Calculated properties

We ran PET-OMat-S (machine-learned potential) on zinc-blende AlP (F-43m, No. 216) (ε_biax = -0.5% in the (001) plane) and found that its mean lattice thermal conductivity at 300 K is 89.15 W/(m K), its lattice thermal conductivity across the c axis at 300 K is 87.89 W/(m K), its lattice thermal conductivity along the c axis at 300 K is 91.68 W/(m K) and its mean lattice thermal conductivity at 300 K with a single isotope of each element is 89.15 W/(m K). In experiments on unstrained AlP (F-43m), the thermal conductivity is 0.9 W/(cm K) (300 K). In experiments on unstrained AlP (zincblende, F-43m), the thermal conductivity is 90 W/(m K) (298 K). When wurtzite CdS (P6_3mc, No. 186) is calculated with PET-OMat-S (machine-learned potential), the mean lattice thermal conductivity at 300 K is 14.58 W/(m K), the lattice thermal conductivity across the c axis at 300 K is 14.03 W/(m K), the lattice thermal conductivity along the c axis at 300 K is 15.68 W/(m K) and the mean lattice thermal conductivity at 300 K with a single isotope of each element is 15.26 W/(m K). Experiment gives CdS (P63mc) a thermal conductivity of 20 W/(m K) (283 K, handbook value), a thermal conductivity of 14 W/(m K) (greenockite, in the basal plane) and a thermal conductivity of 0.2 W/(cm K) (wurtzite, along c). When rhombohedral beryllium zinc sulfide BeZnS2 (R3m, No. 160) (+1% strain applied along the [0001] axis) is calculated with PET-MAD-S 1.6 (machine-learned potential), the mean lattice thermal conductivity at 300 K is 27.96 W/(m K), the lattice thermal conductivity across the c axis at 300 K is 30.01 W/(m K), the lattice thermal conductivity along the c axis at 300 K is 23.88 W/(m K) and the mean lattice thermal conductivity at 300 K with a single isotope of each element is 30.18 W/(m K). We ran GGA-PBEsol on Al3BN4 (P63mc) and found that its mean lattice thermal conductivity at 300 K is 97.45 W/(m K), its lattice thermal conductivity across the c axis at 300 K is 92.27 W/(m K), its lattice thermal conductivity along the c axis at 300 K is 107.8 W/(m K) and its mean lattice thermal conductivity at 300 K with a single isotope of each element is 98.07 W/(m K). When Al2BAs3 (P3m1) (+1.2% shear strain between [1-100] and [0001]) is calculated with PET-MAD-S 1.6 (machine-learned potential), the mean lattice thermal conductivity at 300 K is 46.05 W/(m K), the lattice thermal conductivity across the c axis at 300 K is 47.22 W/(m K), the lattice thermal conductivity along the c axis at 300 K is 43.70 W/(m K) and the mean lattice thermal conductivity at 300 K with a single isotope of each element is 46.29 W/(m K). When trigonal magnesium beryllium nitride MgBe2N2 (P-3m1, No. 164) (P = 1.5 GPa) is calculated with PET-MAD-S 1.6 (machine-learned potential), the mean lattice thermal conductivity at 300 K is 39.46 W/(m K), the lattice thermal conductivity across the c axis at 300 K is 45.48 W/(m K), the lattice thermal conductivity along the c axis at 300 K is 27.41 W/(m K) and the mean lattice thermal conductivity at 300 K with a single isotope of each element is 41.53 W/(m K). We ran GGA-PBEsol on B1 LiF (ε_biax = -2% in the (111) plane) (remark: doubtful) and found that its mean lattice thermal conductivity at 300 K is 18.32 W/(m K), its lattice thermal conductivity across the c axis at 300 K is 18.38 W/(m K), its lattice thermal conductivity along the c axis at 300 K is 18.20 W/(m K) and its mean lattice thermal conductivity at 300 K with a single isotope of each element is 18.48 W/(m K). Experimentally, LiF (Fm-3m) has a thermal conductivity of 11.7 W/(m K) (single crystal, 307 K, vacuum grown). Experimentally, unstrained LiF (Fm-3m) has a thermal conductivity of 10 W/(m K) (273 K, lattice part, isotopically pure 7Li) and a thermal conductivity of 11 W/(m K). When antifluorite Li2O is calculated with GGA-PBEsol (remark: doubtful), the mean lattice thermal conductivity at 300 K is 19.54 W/(m K) and the mean lattice thermal conductivity at 300 K with a single isotope of each element is 20.14 W/(m K). We ran PET-OMat-S (machine-learned potential) on rhombohedral GaBAs2 (R3m, No. 160) (-1.5% strain applied along the [0001] axis) and found that its mean lattice thermal conductivity at 300 K is 31.65 W/(m K), its lattice thermal conductivity across the c axis at 300 K is 31.41 W/(m K), its lattice thermal conductivity along the c axis at 300 K is 32.13 W/(m K) and its mean lattice thermal conductivity at 300 K with a single isotope of each element is 32.46 W/(m K). When rhombohedral Ca2PI (R-3m, No. 166) (P = 8 GPa) is calculated with PET-OMat-S (machine-learned potential), the mean lattice thermal conductivity at 300 K is 7.040 W/(m K), the lattice thermal conductivity across the c axis at 300 K is 7.314 W/(m K), the lattice thermal conductivity along the c axis at 300 K is 6.493 W/(m K) and the mean lattice thermal conductivity at 300 K with a single isotope of each element is 7.070 W/(m K). We ran PET-OMAD-S (machine-learned potential) on hexagonal CdTe (P6_3mc, No. 186) and found that its mean lattice thermal conductivity at 300 K is 5.122 W/(m K), its lattice thermal conductivity across the c axis at 300 K is 4.836 W/(m K), its lattice thermal conductivity along the c axis at 300 K is 5.695 W/(m K) and its mean lattice thermal conductivity at 300 K with a single isotope of each element is 5.211 W/(m K). Experimentally, CdTe (F-43m) has a thermal conductivity of 0.06 W/(cm K) (300 K). Experimentally, CdTe (sphalerite, F-43m) has a thermal conductivity of 5.85 W/(m K) (300 K). We ran PET-MAD-S 1.6 (machine-learned potential) on wurtzite ZnO (ε_biax = -0.8% in the (0001) plane) and found that its mean lattice thermal conductivity at 300 K is 55.88 W/(m K), its lattice thermal conductivity across the c axis at 300 K is 50.74 W/(m K), its lattice thermal conductivity along the c axis at 300 K is 66.14 W/(m K) and its mean lattice thermal conductivity at 300 K with a single isotope of each element is 63.05 W/(m K). Measurements on unstrained ZnO (P63mc) find a thermal conductivity of 54 W/(m K) (single crystal, along c, 300 K). Measurements on unstrained ZnO (wurtzite, P63mc) find a thermal conductivity of 60 W/(m K) (300 K) and a thermal conductivity of 60 W/(m K) (in the basal plane). When rhombohedral cadmium chloride CdCl2 (R-3m, No. 166) (P = 6 GPa) is calculated with PET-MAD-S 1.6+D3(BJ) (machine-learned potential), the mean lattice thermal conductivity at 300 K is 4.279 W/(m K), the lattice thermal conductivity across the c axis at 300 K is 4.532 W/(m K), the lattice thermal conductivity along the c axis at 300 K is 3.773 W/(m K) and the mean lattice thermal conductivity at 300 K with a single isotope of each element is 4.328 W/(m K). We ran GGA-PBEsol on zinc-blende Si0.5Ge0.5 (P = 1 GPa) and found that its mean lattice thermal conductivity at 300 K is 106.0 W/(m K) and its mean lattice thermal conductivity at 300 K with a single isotope of each element is 143.6 W/(m K). We ran PET-OMat-S (machine-learned potential) on tetragonal ordered In0.5Al0.5P (P-4m2, No. 115) (-2.4% strain applied along the [100] axis) and found that its mean lattice thermal conductivity at 300 K is 33.78 W/(m K), its lattice thermal conductivity across the c axis at 300 K is 37.59 W/(m K), its lattice thermal conductivity along the c axis at 300 K is 26.14 W/(m K) and its mean lattice thermal conductivity at 300 K with a single isotope of each element is 33.87 W/(m K). When tetragonal magnesium zinc oxide MgZn2O3 (I-4m2, No. 119) is calculated with PET-MAD-S 1.6 (machine-learned potential), the mean lattice thermal conductivity at 300 K is 36.63 W/(m K), the lattice thermal conductivity across the c axis at 300 K is 41.33 W/(m K) and the mean lattice thermal conductivity at 300 K with a single isotope of each element is 39.72 W/(m K). We ran PET-MAD-S 1.6 (machine-learned potential) on cubic BP and found that its mean lattice thermal conductivity at 300 K is 465.6 W/(m K) and its mean lattice thermal conductivity at 300 K with a single isotope of each element is 513.8 W/(m K). In the lab, it shows a thermal conductivity of 500 W/(m K) (cubic, 298 K). When trigonal CaMg2Bi2 intermetallic (P-3m1, No. 164) is calculated with PET-OMat-S+D3(BJ) (machine-learned potential), the mean lattice thermal conductivity at 300 K is 3.930 W/(m K), the lattice thermal conductivity across the c axis at 300 K is 3.779 W/(m K), the lattice thermal conductivity along the c axis at 300 K is 4.232 W/(m K) and the mean lattice thermal conductivity at 300 K with a single isotope of each element is 3.943 W/(m K). When CaMg2Bi2 (P-3m1) is measured, the thermal conductivity is 2.91 W/(m K) (polycrystal, 295 K, less the electrons' part, measured total less Wiedemann-Franz electronic part) and the thermal conductivity is 2.9 W/(m K) (polycrystal, 302 K, less the electrons' part). When tetragonal B3N2As (I-4m2, No. 119) is calculated with PET-OMAD-S (machine-learned potential), the mean lattice thermal conductivity at 300 K is 109.0 W/(m K), the lattice thermal conductivity across the c axis at 300 K is 136.6 W/(m K) and the mean lattice thermal conductivity at 300 K with a single isotope of each element is 115.1 W/(m K). We ran PET-OMAD-S+D3(BJ) (machine-learned potential) on trigonal indium gallium aluminum phosphide InGaAlP3 (P3m1, No. 156) (+1.6% strain applied along the [0001] axis) and found that its mean lattice thermal conductivity at 300 K is 31.20 W/(m K), its lattice thermal conductivity across the c axis at 300 K is 35.31 W/(m K), its lattice thermal conductivity along the c axis at 300 K is 22.97 W/(m K) and its mean lattice thermal conductivity at 300 K with a single isotope of each element is 31.71 W/(m K). We ran PET-MAD-S 1.6 (machine-learned potential) on beta-SiC (+2% strain applied along the [110] axis) and found that its mean lattice thermal conductivity at 300 K is 437.4 W/(m K) and its mean lattice thermal conductivity at 300 K with a single isotope of each element is 495.2 W/(m K). In experiments on unstrained SiC (β (cubic, 3C), F-43m), the thermal conductivity is 5 W/(cm K). When delafossite CuInO2 (R-3m, No. 166) is calculated with PET-MAD-S 1.6 (machine-learned potential), the mean lattice thermal conductivity at 300 K is 18.87 W/(m K), the lattice thermal conductivity across the c axis at 300 K is 15.50 W/(m K), the lattice thermal conductivity along the c axis at 300 K is 25.59 W/(m K) and the mean lattice thermal conductivity at 300 K with a single isotope of each element is 19.25 W/(m K). We ran PET-MAD-S 1.6 (machine-learned potential) on dolomite (CaMgC2O6) and found that its mean lattice thermal conductivity at 300 K is 7.016 W/(m K), its lattice thermal conductivity across the c axis at 300 K is 7.385 W/(m K), its lattice thermal conductivity along the c axis at 300 K is 6.279 W/(m K) and its mean lattice thermal conductivity at 300 K with a single isotope of each element is 7.063 W/(m K). As measured, CaMgC2O6 (R-3) has a thermal conductivity of 5.5 W/(m K) (dolomite), a thermal conductivity of 4.7 W/(m K) (dolomite, single crystal, in the basal plane, 298 K) and a thermal conductivity of 4.3 W/(m K) (dolomite, single crystal, along c, 298 K). We ran PET-OMat-S (machine-learned potential) on cubic ordered Al0.75Ga0.25P (P-43m, No. 215) and found that its mean lattice thermal conductivity at 300 K is 41.65 W/(m K) and its mean lattice thermal conductivity at 300 K with a single isotope of each element is 42.70 W/(m K). We ran PET-MAD-S 1.6 (machine-learned potential) on trigonal gallium aluminum phosphide GaAl2P3 (P3m1, No. 156) and found that its mean lattice thermal conductivity at 300 K is 50.08 W/(m K), its lattice thermal conductivity across the c axis at 300 K is 57.63 W/(m K), its lattice thermal conductivity along the c axis at 300 K is 34.98 W/(m K) and its mean lattice thermal conductivity at 300 K with a single isotope of each element is 51.20 W/(m K). When tetragonal LaSCl (P4/nmm, No. 129) is calculated with PET-OMat-S+D3(BJ) (machine-learned potential), the mean lattice thermal conductivity at 300 K is 3.258 W/(m K), the lattice thermal conductivity across the c axis at 300 K is 3.576 W/(m K), the lattice thermal conductivity along the c axis at 300 K is 2.622 W/(m K) and the mean lattice thermal conductivity at 300 K with a single isotope of each element is 3.280 W/(m K). We ran PET-MAD-S 1.6 (machine-learned potential) on sphalerite-type CdSe (ε_biax = +0.8% in the (001) plane) and found that its mean lattice thermal conductivity at 300 K is 9.854 W/(m K), its lattice thermal conductivity across the c axis at 300 K is 9.811 W/(m K), its lattice thermal conductivity along the c axis at 300 K is 9.939 W/(m K) and its mean lattice thermal conductivity at 300 K with a single isotope of each element is 10.15 W/(m K). Experimentally, unstrained CdSe (P63mc) has a thermal conductivity of 9 W/(m K) (295 K). Experimentally, unstrained CdSe (hexagonal, point group 6mm, P63mc) has a thermal conductivity of 6.2 W/(m K) (single crystal, in the basal plane, 293 K) and a thermal conductivity of 6.9 W/(m K) (single crystal, along c, 293 K). When rutile-type SiO2 (P = 7.5 GPa) is calculated with PET-MAD-S 1.6 (machine-learned potential), the mean lattice thermal conductivity at 300 K is 93.76 W/(m K), the lattice thermal conductivity across the c axis at 300 K is 76.52 W/(m K), the lattice thermal conductivity along the c axis at 300 K is 128.2 W/(m K) and the mean lattice thermal conductivity at 300 K with a single isotope of each element is 96.05 W/(m K). When SiO2 (P42/mnm) at ambient pressure is measured, the thermal conductivity is 80 W/(m K) (single crystal, 295 K, time-domain thermoreflectance). We ran PET-MAD-S 1.6 (machine-learned potential) on zinc-blende ZnSe (F-43m) (+0.8% biaxial strain in the (001) plane) and found that its mean lattice thermal conductivity at 300 K is 20.52 W/(m K), its lattice thermal conductivity across the c axis at 300 K is 20.41 W/(m K), its lattice thermal conductivity along the c axis at 300 K is 20.74 W/(m K) and its mean lattice thermal conductivity at 300 K with a single isotope of each element is 21.88 W/(m K). In the lab, unstrained ZnSe (F-43m) shows a thermal conductivity of 0.19 W/(cm K) (298 K) and a thermal conductivity of 18 W/(m K) (300 K, CVD material). We ran PET-OMAD-S (machine-learned potential) on cubic yttrium platinum antimonide YPtSb (F-43m, No. 216) and found that its mean lattice thermal conductivity at 300 K is 6.399 W/(m K) and its mean lattice thermal conductivity at 300 K with a single isotope of each element is 6.426 W/(m K). When trigonal barium magnesium antimonide BaMg2Sb2 (P-3m1, No. 164) (P = 3 GPa) is calculated with PET-OMat-S (machine-learned potential), the mean lattice thermal conductivity at 300 K is 6.933 W/(m K), the lattice thermal conductivity across the c axis at 300 K is 6.779 W/(m K), the lattice thermal conductivity along the c axis at 300 K is 7.239 W/(m K) and the mean lattice thermal conductivity at 300 K with a single isotope of each element is 7.056 W/(m K). We ran PET-MAD-S 1.6 (machine-learned potential) on rhombohedral ordered Ga0.5Al0.5N (R3m, No. 160) and found that its mean lattice thermal conductivity at 300 K is 150.3 W/(m K), its lattice thermal conductivity across the c axis at 300 K is 166.7 W/(m K), its lattice thermal conductivity along the c axis at 300 K is 117.7 W/(m K) and its mean lattice thermal conductivity at 300 K with a single isotope of each element is 162.8 W/(m K).